Computed values

According to r²SCAN+rVV10, the (1 0 0) face of MgPb (Pmma, orthorhombic) (d$_{slab}$ = 16.0 Å) (remark: doubtful: it includes the strain energy of another functional's geometry) has a specific surface energy of 0.48 J/m^2.
According to vdW-DF-C09, Ag on the Mg site in MgZnO$_2$ (Pmc2$_1$, orthorhombic) (substitution level 1/8) has a total spin moment m$_s$ of the cell of 1 Bohr magnetons and a maximum local spin moment of 0.319 Bohr magnetons.
According to WC, the (10$\bar{1}$0) face of NaInO$_2$ (R$\bar{3}$m, rhombohedral) (d$_{slab}$ = 3.8 Å) has a calculated band gap E$_g$ of 0.00 eV. In the lab, bulk NaInO2 (rhombohedral delafossite, R-3m) shows a band gap of 3.9 eV (powder, diffuse reflectance spectroscopy).
At the PBEsol level, Zn on the Ga site in InGa (Pm$\bar{3}$m, cubic) (substitution level 1/16) shows an a-axis length of 3.525 Å, a ⟨d$_{NN}$⟩ (dopant site, 8-fold coordination) of 2.990 Å and a relative variation of the volume per atom of -0.442 %.